Computed values

C₅H₉Br₄Hg₂NO₂ (space group P1) | GAM | directionally averaged hole effective mass (harmonic mean) 1.706 mₑ
YLuN2 (space group P-3m1), at 12 GPa | r²SCAN | median optical transition energy E_med 3.415 eV
PbNi₂Co₂U (space group Imm2) | GGA-PBEsol | net spin moment 0.02 μ_B/atom
Sc2IrNi2Pt (space group P-1) | GGA-PBEsol | DOS within ~0.4 eV of EF 0.878 states/eV per atom | relative energy vs. C2/m ordering 0.156 meV atom⁻¹
Ir4MgZnTi2 (space group I4/mmm) | LDA | DOS within ~0.2 eV of EF 0.154 states/eV per atom
Tl₃AgNa₂S₆ (space group C2/m) | GGA-PBEsol | volume 21.2 Å³ per atom
C₈H₁₀ (space group Pbca) | HSE06+D3 | calculated Eg (direct) 7.088 eV
ordered Zr₀.₅Ti₀.₅SiSe (space group P4mm) | PET-MAD-S 1.6 (machine-learned potential) (remark: without LO-TO splitting) | top zone-centre optical mode 340 cm-1
beryllium sulfide (BeS) (space group P4₂/mnm) | r²SCAN | ΔHf -1.17 eV per atom [lab value: BeS (zincblende, F-43m): formation enthalpy -56 kcal/mol (298.15 K, solution calorimetry)]
NiMn₂Ge (space group P4/mmm) | BEEF-vdW | orbital magnetic moment of the most magnetic element 0.015 μ_B
CsSbH (space group C2/m) | PET-MAD-S 1.6 (machine-learned potential) (remark: without LO-TO splitting) | top zone-centre optical mode 1790 cm-1
Al₃CuPt₃ (space group R3m) | r²SCAN | DOS within ~0.2 eV of EF 0.417 states/eV per atom
L12 FeNi₃ (space group Pm3̄m), biaxially strained by +1.5% in the (111) plane | GGA-PBEsol | DOS within ~0.2 eV of EF 0.738 states/eV per atom | mean magnitude of the group velocity on the Fermi surface 3.184 10⁵ m/s | spin polarization near EF -59.46 % | largest atomic spin magnetic moment 2.855 μ_B | energy relative to the unstrained structure 6.758 meV atom⁻¹ | half-trace of the in-plane stress tensor (compression negative) 6.503 GPa [lab value: unstrained FeNi3 (Pm-3m): ordered moment 2.97 μB (for Fe, neutron diffraction)]
ordered Hf₀.₅Zr₀.₂₅Ti₀.₂₅O₂ (space group C2/m) | r²SCAN (remark: doubtful) | conduction-band effective mass 1.19 mₑ
Hg₂Cd₅Se₂Te₅ (space group R3m) | SevenNet-l3i5+D3(BJ) (machine-learned potential) | c44 9.69 GPa | VRH Poisson's ratio 0.374 | longitudinal sound speed in the polycrystalline material 2.954 km/s | polycrystalline transverse sound velocity 1.325 km/s | Debye characteristic temperature from elastic data 138.6 K
NiSeO3 (space group Pnma), -4.5% biaxial strain in the (001) plane | HSE (remark: not the ground state) | longest O bond length in the first coordination shell 1.721 Å | lattice strain perpendicular to the (001) planes 3.512 %
Ti₃SbO₂ (space group P3̄m1) | LDA+U | volume 12.4 Å³ per atom
VMnKF₆ (space group P312) | r²SCAN | volume 15.9 Å³ per atom
NiCaSi₂ (space group R3̄m) | LDA | ΔHf -0.67 eV per atom
Sn₅Co₄Fe (space group P4/mmm), cell parameters taken from FeCo₄Al₅ | GGA-PBEsol | mean nearest-neighbour (NN) spacing 2.444 Å | average distance from the Sn site to its 8 nearest neighbors 2.447 Å
PdCo₄Mn (space group P2/m) | SevenNet-0 (machine-learned potential) | Hill shear modulus 48.60 GPa | modulus of elasticity (Hill average) 130.5 GPa | VRH Poisson's ratio 0.343 | longitudinal sound speed in the polycrystalline material 4.657 km/s | polycrystalline transverse sound velocity 2.278 km/s | Debye characteristic temperature from elastic data 335.2 K
ordered MgMnS₁.₅Se₀.₅ (space group Cm), uniaxially strained by +1% along [001] | r²SCAN | conduction-band effective mass 1.34 mₑ
LaLuO3 (space group P3m1) | r²SCAN | calculated band gap 4.52 eV [lab value: LaLuO3 (perovskite, Pnma): optical gap 5.6 eV]
Sc4RuAg3 (space group P4/mmm) | PET-OMat-S (machine-learned potential) (remark: without LO-TO splitting) | top zone-centre optical mode 287 cm-1
ordered MgS₀.₂₅Se₀.₂₅Te₀.₅ (space group P4̄m2) | SevenNet-l3i5 (machine-learned potential) | incompressibility 38 GPa
ordered Ga₀.₄Al₀.₆As₀.₂Sb₀.₈ (space group Cm), uniaxially strained by +1% along [010] | sX-LDA | calculated Eg (direct) 0.800 eV
In₂ScS₄ (space group Imma), sheared by +3% between the [100] and [001] axes | GGA-PBEsol | calculated band gap 0.00 eV
SnHf₄S₃Se₇ (space group P3m1), uniaxially strained by +1.6% along [11̄00] | rev-vdW-DF2 | energy relative to the unstrained structure 2.099 meV atom⁻¹ | uniaxial stress (tension positive) 1.784 GPa
half-Heusler PbPdZr | GGA-PBEsol | incompressibility 122 GPa
cobalt monogermanide (CoGe) (space group P6₃/mmc), B4-type starting model | MS-PBEl (remark: doubtful: it includes the strain energy of another functional's geometry) | energy difference ΔE with respect to the C2/m phase 549.1 meV atom⁻¹
Nb₃ScYC₄ (space group Cm), biaxially strained by -1.2% in the (001) plane | GGA-PBEsol | DOS within ~0.2 eV of EF 0.337 states/eV per atom | energy relative to the unstrained structure 5.566 meV atom⁻¹ | half-trace of the in-plane stress tensor (compression negative) -5.729 GPa
NiAs-type MoN (space group P63/mmc), at 1.5 GPa | r²SCAN | DOS within ~0.2 eV of EF 0.457 states/eV per atom | mean magnitude of the group velocity on the Fermi surface 7.134 10⁵ m/s